First-principles data

- silver iridium bromide Ag₂IrBr₆ (R3̄, no. 148), keeping the Ag₂IrCl₆ lattice: HSE06+D3(BJ) electronic density of states near the Fermi level (within about 0.2 eV) 0.604 states/eV per atom
- calcium manganese antimonide CaMn₂Sb₂ (P3̄m1, no. 164), (0001) in-plane biaxial strain of +3%: DFT (PBEsol) (remark: not the ground state) electronic density of states near the Fermi level (within about 0.2 eV) 1.184 states/eV per atom, spin polarisation near the Fermi level -43.88 %, largest atomic spin magnetic moment 3.087 μ_B, ΔE vs. the undeformed cell 7.809 meV/atom, avg. in-plane stress (+ = tension) 1.654 GPa [experiment: unstrained CaMn2Sb2 (P-3m1): ordered moment 3.46 μB (for Mn, neutron diffraction)]
- SnGe5Pb2 (Pmm2), -2.25% uniaxial strain along [001], other dimensions held: hybrid DFT (HSE06) electronic density of states near the Fermi level (within about 0.2 eV) 0.075 states/eV per atom
- tantalum nitride Ta₄N₅ (I4/m, no. 87), uniaxially strained by -4.5% along [100]: DFT (r2SCAN) electronic density of states near the Fermi level (within about 0.2 eV) 0.153 states/eV per atom, ΔE vs. the undeformed cell 40.89 meV/atom, stress along the uniaxial loading direction (positive for tension) -26.76 GPa
- Mo7Pt (P4/mmm): DFT (PBEsol) electronic density of states near the Fermi level (within about 0.2 eV) 1.044 states/eV per atom
- cobalt palladium silicide Co₂PdSi₂ (P4/mbm, no. 127): TASK electronic density of states near the Fermi level (within about 0.2 eV) 0.486 states/eV per atom
- platinum silicide Pt₂Si (I4/mmm, no. 139), biaxially strained by +3.6% in the (100) plane, cell otherwise fixed: hybrid DFT (HSE06) electronic density of states near the Fermi level (within about 0.2 eV) 0.210 states/eV per atom, average band velocity magnitude at EF 12.65 10⁵ m/s, ΔE vs. the undeformed cell 54.24 meV/atom, avg. in-plane stress (+ = tension) 13.88 GPa
- Ru-Ni-Pt-Pd compound RuNi₂Pt₂Pd (P4/mmm, no. 123), (001) in-plane biaxial strain of -2%: DFT (LDA) electronic density of states near the Fermi level (within about 0.2 eV) 1.562 states/eV per atom, spin polarisation near the Fermi level -27.58 %, largest atomic spin magnetic moment 0.433 μ_B
- Co-Ni-Al compound CoNi₄Al₅ (P3m1, no. 156), (0001) in-plane biaxial strain of -2.4%: DFT (r2SCAN) electronic density of states near the Fermi level (within about 0.2 eV) 0.576 states/eV per atom, spin polarisation near the Fermi level -23.91 %, largest atomic spin magnetic moment 1.487 μ_B
- tantalum boride Ta₂B (I4/mcm, no. 140), (001) in-plane biaxial strain of +1.5%: DFT (PBEsol) electronic density of states near the Fermi level (within about 0.2 eV) 0.485 states/eV per atom, ΔE vs. the undeformed cell 9.222 meV/atom, avg. in-plane stress (+ = tension) 7.295 GPa
- iridium palladium germanide IrPd₂Ge₄ (P1̄, no. 2), uniaxially strained by +1% along [001]: DFT (PBEsol) (remark: doubtful: it relaxed to a cell whose proportions differ from the given one's by over 8%) electronic density of states near the Fermi level (within about 0.2 eV) 0.297 states/eV per atom, ΔE vs. the undeformed cell 0.951 meV/atom, stress along the uniaxial loading direction (positive for tension) 1.937 GPa
- tin nickel sulfide SnNi₃S₄ (P4̄3m, no. 215): PBEsol+SOC electronic density of states near the Fermi level (within about 0.2 eV) 0.890 states/eV per atom